Simulation summary

With r²SCAN+D3(BJ), we obtain for HgF (mercury(I) fluoride) (space group I4/mmm) (under 0.5 GPa pressure) a volume of 18 Å³/atom. Measurements on HgF (I4/mmm) at ambient pressure find a volume of 18.25 Å³/atom (diffraction).
With PBEsol, we obtain for Cu3Ti-type Cu₃Sn a volume of 14 Å³/atom. When it is measured, the volume is 14.05 Å³/atom (diffraction).
With optB88-vdW, we obtain for ZrAuGa (space group P6₃/mmc) a volume of 18 Å³/atom.
With PBEsol, we obtain for Zr₃TiS₈ (space group P4̄3m) a volume of 20 Å³/atom.
With r2SCAN, we obtain for LaAg₆Si₂ (space group P4/mmm) a volume of 19 Å³/atom.
With PBEsol, we obtain for CdZnSeTe (space group R3m) a volume of 28 Å³/atom.
With PBEsol, we obtain for Li6PO5Br (space group F-43m) a volume of 11 Å³/atom.
With PBEsol, we obtain for B2 CoFe a volume of 11 Å³/atom. In the lab, it shows a volume of 11.66 Å³/atom (diffraction).
With rev-vdW-DF2, we obtain for TaSe₂ (tantalum diselenide) (space group R3̄m) (ε_biax = +0.8% in the (0001) plane) a volume of 23 Å³/atom. When unstrained TaSe2 (P63/mmc) is measured, the volume is 21.67 Å³/atom (diffraction).
Calculations on TiRh₂Al₅ (space group Cm) (-0.8% axial strain in the [001] direction) with r2SCAN yield a volume of 15 Å³/atom.
With r2SCAN, we obtain for Rb₂I₃BrF₂ (space group Amm2) (ordered Amm2 structure with 0% unlike-atom pairs) a volume of 34 Å³/atom.
Calculations on HfVPt₂Se₈ (space group P2/m) (non-spin-polarized) with r²SCAN+D3(BJ)-ATM yield a volume of 23 Å³/atom.
Calculations on NbRu₅NiAl₅ (space group I4̄m2) with SevenNet-l3i5 (machine-learned potential) yield a volume of 14 Å³/atom.
With r²SCAN+D3(BJ), we obtain for CS₁₄ (space group R3̄m) (under 4 GPa pressure) a volume of 21 Å³/atom. Experiment gives CS14 (R-3m) at ambient pressure a volume of 25.30 Å³/atom (diffraction).
Calculations on wurtzite-stannite Ag₂HgSnSe₄ (+2% axial strain in the [010] direction) with r2SCAN yield a volume of 28 Å³/atom. Experiment gives unstrained Ag2HgSnSe4 (Pmn21) a volume of 27.13 Å³/atom (diffraction).
With PBEsol, we obtain for VMoPd8 (space group P4/m) a volume of 14 Å³/atom.
With rev-vdW-DF2, we obtain for Nb₅Se₂ (space group I4/mmm) a volume of 19 Å³/atom.
Calculations on Mo2Co3Al (space group P4/mmm) with PBEsol yield a volume of 12 Å³/atom.
Calculations on VRh (space group Cmmm) with PBEsol yield a volume of 13 Å³/atom. Experiment gives VRh (P4/mmm) a volume of 13.58 Å³/atom (diffraction).
Calculations on HfZr (space group P6̄m2) (ε_biax = +3% in the (0001) plane) with rSCAN yield a volume of 24 Å³/atom.
Calculations on La2Ir4GaSi3 (space group P-4m2) with HSE06 yield a volume of 18 Å³/atom.
With PBEsol, we obtain for cubic cadmium selenide (space group F4̄3m) a volume of 28 Å³/atom. In the lab, CdSe (P63mc) shows a volume of 28.05 Å³/atom (diffraction).
Calculations on HgTe (mercuric telluride) (space group F4̄3m) with r2SCAN yield a volume of 36 Å³/atom. When HgTe (F-43m) is measured, the volume is 33.70 Å³/atom (diffraction).
With PBEsol, we obtain for Ti5Ru3 (space group Im-3m) a volume of 15 Å³/atom.